Within HSE06, C$_6$GeSi$_5$ [#156] (same cell size and shape as SnSi$_5$C$_6$) is found to have a calculated smallest direct gap of 4.088 eV. InAl3P3As [Pmm2] was studied in r²SCAN0, where its calculated smallest direct gap equals 3.116 eV. Within HSE06, CdS$_4$Se$_2$Zn$_5$ [#156] (at 0.5 GPa) is found to have a calculated smallest direct gap of 2.526 eV. CaBi2O6 [P-31m] was studied in r2SCAN, where its calculated smallest direct gap equals 1.756 eV. Within HSE12, TiS$_2$ (titanium disulfide) [#12] is found to have a calculated smallest direct gap of 1.171 eV. Within LDA, PbTiF6 [Fm-3m] (on the lattice of CaTiF6) is found to have a calculated smallest direct gap of 2.511 eV. SrSn2N2 [R-3m] was studied in r²SCANh, where its calculated smallest direct gap equals 1.712 eV. In2AlGaB2N6 [P1] (at 4.5 GPa) was studied in HISS+SOC, where its calculated smallest direct gap equals 4.083 eV. ordered K$_{0.5}$Na$_{0.5}$TaO$_3$ [#225] (biaxially strained by -4.5% in the (001) plane) was studied in HSE06, where its calculated smallest direct gap equals 3.758 eV, its energy relative to the unstrained cell equals 100.0 meV/atom and its mean in-plane stress, positive in tension equals -31.41 GPa. Within optB88-vdW, SnS (tin monosulfide) [#36] (biaxially strained by -4.5% in the (001) plane) is found to have a calculated smallest direct gap of 1.320 eV. As measured, unstrained SnS (alpha-SnS, orthorhombic Pnma) has a smallest direct gap of 1.39 eV (single crystal, 27 K, spectroscopic ellipsometry). CdLiSb [#186] was studied in PBEsol (remark: doubtful: the gap is so narrow that the bands may be crossed or inverted), where its calculated smallest direct gap equals 0.191 eV. Within PBEsol+D3, ordered Al$_{0.25}$In$_{0.75}$P$_{0.5}$As$_{0.25}$Sb$_{0.25}$ [#1] is found to have a calculated smallest direct gap of 0.429 eV. ordered Cd$_{0.2}$Zn$_{0.8}$Te [#156] (ε$_{biax}$ = +2% in the (0001) plane, all other strains zero) was studied in r²SCAN+rVV10, where its calculated smallest direct gap equals 1.351 eV. BrCl$_2$HRb$_4$ [#10] (+1% [100] uniaxial strain) was studied in LDA (VWN), where its calculated smallest direct gap equals 3.325 eV. Within HSE06, MgZn3O4 [P-43m] (at 8 GPa) is found to have a calculated smallest direct gap of 3.065 eV. Experimentally, Mg0.25Zn0.75O (alloy, wurtzite, P63mc) has a band gap of 3.8 eV (film, 300 K, optical absorption). Na$_2$O$_6$TeTi [#146] (ε$_{biax}$ = -2.4% in the (0001) plane, all other strains zero) was studied in HSE06, where its calculated smallest direct gap equals 4.809 eV, its energy relative to the unstrained cell equals 15.07 meV/atom and its mean in-plane stress, positive in tension equals -8.426 GPa.